DFT results

- ScTaO4 (P-1), (010) surface, 15.3 Å film: r2SCAN electron affinity 0.8 eV
- CaAgZn (C2/m, No. 12), (001) facet, film thickness 10.6 Å: optB88-vdW density of states within about 0.2 eV of the Fermi level 0.573 states/eV per atom
- YSi2TaO8 (I-4m2, No. 119): MACE-MPA-0 (machine-learned potential) volume 11 Å³/atom
- VCoSi (F-43m, No. 216): rSCAN energy of formation -0.5 eV/atom
- ordered GeSe0.5Te0.5 (P21/m, No. 11), 2D form, layer count 2: rev-vdW-DF2 electron affinity 3.8 eV
- Pb3SiC2, 2D form: PBEsol density of states within about 0.4 eV of the Fermi level 0.317 states/eV per atom
- Cu2CdTiS4 (I-42m, No. 121): PBEsol shear modulus (Hill average) 18.43 GPa, Young's modulus (Hill average) 51.48 GPa, elastic constant C11 100.4 GPa, elastic constant C12 76.64 GPa, elastic constant C13 73.05 GPa
- Al2PSb (P3m1), (11-20) surface, 6.1 Å film: HSE06@PBE calculated smallest direct gap 1.433 eV
- NiSi (nickel monosilicide), (001) thin film, approximately 11 Å thick, with Al on the outermost Si sites: PBE density of states within about 0.2 eV of the Fermi level 0.361 states/eV per atom
- wurtzite magnesium selenide, (11-20) facet, film thickness 4.2 Å: r2SCAN+D3(BJ) ionization energy 6.7 eV
- Ga2AlInO6 (R3, No. 146): PBEsol calculated widest gap near the Fermi level 2.638 eV, calculated gap between filled and empty levels 2.638 eV
- TaNbC (P3m1, No. 156), Pb-on-Ta substitution (Pb_{Ta}), doped with 25% lead: WC density of states within about 0.4 eV of the Fermi level 0.406 states/eV per atom
- CaIn2P2 (P63/mmc, No. 194), (11-20) facet, film thickness 4.0 Å: PBEsol ionization energy 4.1 eV
- MnS2 (manganese disulfide) (Pa-3, No. 205), (001) facet, film thickness 5.4 Å: WC work function 4.7 eV
- PbBi (Fm-3m, No. 225), (001) facet, film thickness 9.6 Å: PBEsol surface energy 0.3 J/m2
- GdPd3 (Pm-3m): PBEsol net moment 1.8 μB/atom; vs experimental value: saturation moment per atom = 1.75 μB (cubic AuCu3 type, 1.8 K, isothermal magnetisation)
- 2H-barium cobaltite (P63/mmc, No. 194), Sr-on-Ba substitution (Sr_{Ba}), doped with 16.7% strontium: r2SCAN lattice constant a 5.617 Å, lattice constant c 4.702 Å, mean distance from the doped site to its 12 nearest neighbours 2.852 Å, change in volume per atom -1.483 %
- quartz (silica) (P3221, No. 154), (0001) facet, film thickness 5.5 Å: RPBE+D3 (remark: doubtful: it includes the strain energy of another functional's geometry) surface energy 2.2 J/m2; vs experimental value: SiO2 (quartz, P3121): mean surface energy = 0.78 J/m² (powder)
- tetragonal PbTiO3 (P4mm), neutral O vacancy (1-fold site), 30-atom cell: PBE calculated widest gap near the Fermi level 1.365 eV, calculated gap between filled and empty levels 0.384 eV
- CdCl2-type cadmium bromide, 2D form, layer count 2: HSE06 ionization energy 8.0 eV
- NbRuCuAl (Pmmm, No. 47), neutral Ru vacancy (V_{Ru}), 32-atom supercell: PBEsol density of states within about 0.4 eV of the Fermi level 0.600 states/eV per atom
- ordered Ga0.25Al0.75N (P3m1, No. 156), neutral Al vacancy (V_{Al}) (site 3 of 3), 32-atom supercell, elemental reference states: PET-OMat-S (machine-learned potential) defect formation energy 8.8 eV
- Sc4IrCuAl2 (R-3m, No. 166), neutral Al vacancy (V_{Al}), +0.5% biaxial strain in the (0001) plane (cubic {111}), 32-atom supercell, referenced to the pure elements: PBE defect formation energy 1.1 eV
- Co2AgCu (Cm, No. 8), (010) facet, film thickness 6.5 Å: vdW-DF-cx density of states within about 0.2 eV of the Fermi level 1.044 states/eV per atom, spin polarisation near the Fermi level -70.13 %, largest spin moment on one atom 1.810 μB
- BiSb3Se2Te4 (Cm, No. 8), 2D form, layer count 2: PBE+D3(BJ) ionization energy 4.8 eV
- ordered Rb0.5K0.5Cl (P4/mmm, No. 123): LDA calculated band gap 4.9 eV
- Bi2TaNb3Ge4Sb2 (I4mm, No. 107): PBE+rVV10L (remark: doubtful: it includes the strain energy of another functional's geometry) energy of mixing from BiNb2Ge2Sb and BiTa2Ge2Sb in the P4mm structure -2.528 meV/atom
- orthorhombic nickel germanide (Pnma, No. 62), (010) facet, film thickness 5.2 Å: LDA work function 4.5 eV
- 2H-tungsten diselenide (P63/mmc, No. 194), neutral interstitial H (H_{i}), biaxially strained by +0.8% in the (0001) plane, cell of 24 atoms: PBE (remark: doubtful) net spin moment of the cell 0.000 μB, largest spin moment on one atom 0.000 μB
- ordered W0.5Mo0.5O2 (Cm, No. 8): HSE06 calculated band gap 1.4 eV
- InAlN2 (P3m1), (11-20) surface, 8.3 Å film: r2SCAN electron affinity 4.2 eV
- zinc-blende ZnS, (110) facet, film thickness 7.7 Å: LDA ionization energy 6.3 eV; vs experimental value: ionisation energy = 7.5 eV ((110) face, photoemission)